Computed values

PBE0 predicts that AlN [F-43m] (+0.75% uniaxial strain along [111]) has a computed energy band gap of 5.3 eV. When unstrained AlN (zincblende, F-43m) is measured, the band gap is 5.4 eV (298 K).
MS1 gives SrAg3Ga2 [P6/mmm] (on the lattice of SrPt3Ga2) a computed energy band gap of 0.0 eV.
r2SCAN meta-GGA predicts that Rb2PtC2 [P-3m1] (lattice parameters set to Cs2PtC2 values) has a computed energy band gap of 1.0 eV.
GW (G₀W₀@r²SCAN) gives CdZn3Se4 [R3m] ((11-20)-plane biaxial strain: -2.4%) a computed energy band gap of 2.0 eV. Experimentally, CdZn3Se4 (alloy, F-43m) has a band gap of 2.46 eV (film, 15 K, photoluminescence).
mBEEF predicts that BaMoRuAs2 [I-4m2] has a computed energy band gap of 0.0 eV.
HSE06 hybrid DFT gives MoTa3Nb2C3 [P3m1] a computed energy band gap of 0.0 eV.
HSE06 hybrid DFT predicts that molybdenum diphosphide [C2/m] ((001)-plane biaxial strain: -3%) has a computed energy band gap of 0.0 eV. As measured, unstrained MoP2 (orthorhombic Cmc21) has a band gap of 0 eV (metallic, no gap).
HSE06+D3(BJ) predicts that InGaS3 [Cmc21] has a computed energy band gap of 2.9 eV. Measurements on InGaS3 (P61) find a band gap of 2.73 eV (imaging spectroscopic ellipsometry).
r2SCAN meta-GGA predicts that Ag2PtPd [P4/mmm] has a computed energy band gap of 0.0 eV.
WC gives ZrHgTe2 [R-3m] (lattice parameters set to ZrHgSe2 values) a computed energy band gap of 0.0 eV.
WC gives indium(III) phosphide (strained +1.2% in shear between [110] and [001]) a computed energy band gap of 0.5 eV. As measured, unstrained InP (F-43m) has a band gap of 1.35 eV (300 K).
r²SCAN+rVV10 predicts that zinc-blende CdTe [F-43m] (+2.25% shear strain between [110] and [001]) has a computed energy band gap of 1.1 eV. When CdTe (F-43m) is measured, the band gap is 1.4 eV (p-type electrode).
PBE0-1/3 gives SiGe [P-6m2] (ε_biax = +1% in the (0001) plane, all other strains zero) a computed energy band gap of 2.1 eV. Measurements on Si0.5Ge0.5 (alloy, amorphous) find an optical gap of 1.45 eV (film, hydrogenated a-Si,Ge:H, about 50 at.% Ge, glow discharge, Tauc plot).
PBEsol0 gives InAlPSb [R3m] (under uniaxial strain of -1.2% in the [1-100] direction) a computed energy band gap of 0.7 eV.
HSE06 hybrid DFT gives chalcopyrite ZnSiAs2 [I-42d] a computed energy band gap of 1.8 eV. In the lab, it shows a band gap of 1.74 eV (chalcopyrite, 298 K, pseudodirect).
r2SCAN meta-GGA predicts that LuBiO3 [R-3] (2 GPa) has a computed energy band gap of 2.9 eV.
HSE06 hybrid DFT predicts that CdCu [P-6m2] has a computed energy band gap of 0.0 eV.
HSE06 hybrid DFT gives Ga5N3As2 [R3m] (2.5 GPa) a computed energy band gap of 0.0 eV.
HSEsol predicts that TaRhIrAl [Pmmm] has a computed energy band gap of 0.0 eV.
DFT (PBEsol) predicts that Fe2P-type Pt2Ge has a computed energy band gap of 0.0 eV.
HSE06 hybrid DFT predicts that LaNiZn [P4/nmm] (lattice parameters set to LaNiAl values) has a computed energy band gap of 0.0 eV.
HSE03+SOC gives Ba4CuZn [P4/mmm] a computed energy band gap of 0.0 eV.
DFT (PBEsol) gives SnGe4Si [Imm2] a computed energy band gap of 0.0 eV.
HSE06 hybrid DFT predicts that BaHBrCl [Pm] (-0.5% biaxial strain in the (001) plane) has a computed energy band gap of 6.3 eV.